monoclinic MgCd3S2Te2 (space group Pm, No. 6), lattice fixed to that of MgZn3S2Te2
functional: PET-OMAD-S (machine-learned potential)
lowest optical phonon at the zone centre (negative if imaginary): -25.90 cm⁻¹

alpha-MgSO4
functional: DSH
theoretical smallest direct gap: 10.56 eV

hexagonal TiSiO4 (space group P63mc, No. 186)
functional: rigid-ion Morse (force field)
volume: 20.0 Å³ per atom

tetragonal Pd2CuAu (space group P4/mmm, No. 123)
functional: HSE
remark: doubtful: it relaxed to a cell whose proportions differ from the given one's by over 8%
bulk modulus: 151 GPa

BaTi2P2 (space group I4/mmm)
functional: GGA-PBEsol
phonon-limited resistivity at 300 K: 33.1 μΩ cm

tetragonal ZrOS (space group P4/nmm, No. 129)
functional: MN15
volume: 13.4 Å³ per atom
experiment: ZrOS (P213): volume 15.40 Å³/atom (diffraction)

tetragonal Sr4BaTe5 (space group I4/mmm, No. 139)
functional: PET-OMat-S (machine-learned potential)
volume: 39.4 Å³ per atom

scheelite-type ScVO4, biaxially strained by -0.75% in the (001) plane
functional: GW (G0W0 from r2SCAN)
theoretical band gap: 4.11 eV
experiment: unstrained ScVO4 (I41/amd): optical gap 3.49 eV (77 K, lowest band of the luminescence excitation spectrum)